Computed values

Formula; Symmetry; Case; Method; Remark; Highest-frequency Γ mode without LO–TO splitting [cm-1]; experiment
CoPtNi2Al4; I4mm; -; HSE06; without LO-TO splitting; 374; -
CuTlBrI; P3m1; -; PET-OMat-S (machine-learned potential); without LO-TO splitting; 132; -
CoAuCuIn3; P-3m1; -; MACE-MPA-0 (machine-learned potential); without LO-TO splitting; 210; -
Al3Ba7O2; Cmmm; -; PBEsol; without LO-TO splitting; 260; -
SnCd2PbS4; Pmmm; -; SevenNet-l3i5 (machine-learned potential); without LO-TO splitting; 257; -
GaAlNa2Te4; Pc; -; PET-OMat-S (machine-learned potential); without LO-TO splitting; 318; -
cinnabar-type mercury selenide; -; external pressure of 2 GPa; rev-vdW-DF2; without LO-TO splitting; 203; HgSe (F-43m) at ambient pressure: highest zone-centre phonon 132 cm⁻¹ (far-infrared reflectivity)
UCuP2; P4/nmm; -; PBEsol; without LO-TO splitting; 350; -